DFT results

Within DFT (LDA), the (1 0 1) face of NiS in P42/mmc, no. 131 (14.2 Å thick film) is found to have a work function φ of 5.50 eV.

Within optB88-vdW, a 2D sheet of ZnSiS3 in R3m, no. 160 (1 layer thick) (remark: doubtful) is found to have a work function φ of 6.53 eV.

Within DFT-r2SCAN, the (0 1 0) face of AlGa2As2Sb in Cm, no. 8 (8.4 Å thick film) is found to have a CBM depth below vacuum of 3.96 eV.

GaInSe2 in Pm, no. 6 was studied in r²SCAN+D3(BJ)-ATM, where its me* equals 0.12 m₀.

Within rev-vdW-DF2, Bi_Te (next to 3 Nb) in WNbTe4 in P-6m2, no. 187 (1/16 substitution) is found to have an electronic DOS in a window of about ±0.4 eV centered on the Fermi energy of 0.469 states/eV per atom.

Within PW91, a 2D sheet of SnZrS4 in P2/m, no. 10 (2-layer) is found to have an ionization potential of 6.59 eV.

The (1 0 0) face of tetragonal Fe2As (7.3 Å thick film) was studied in DFT-PBE, where its surface energy equals 1.30 J/m^2.

Within PW91, Al6Sc9C2N13 in Cm, no. 8 (two widely spaced dopants) (remark: doubtful: it includes the strain energy of another functional's geometry) is found to have a defect pairing energy (negative when pairing is favourable) of -0.086 eV.

Within HSE06@PBE, 4H-SnS2 is found to have a calculated band gap of 1.90 eV. Experiment gives it a band gap of 2.22 eV (4-layer polytype, optical absorption).

Within HSE06@PBE, the (1 1 0) face of body-centered tetragonal ZnO (9.8 Å thick film) is found to have a CBM depth below vacuum of 4.50 eV. Experiment gives ZnO (P63mc) an electron affinity of 4.3 eV (quoted as conduction band energy).

Within PBE+D3(BJ), GaInAg2Te4 in I-4, no. 82 is found to have a cell volume per atom of 31.6 Å^3/atom.

Within DFT-r2SCAN, NiO8ICl in R3, no. 146 (remark: doubtful: it includes the strain energy of another functional's geometry) is found to have a formation energy from the elements of -0.18 eV/atom.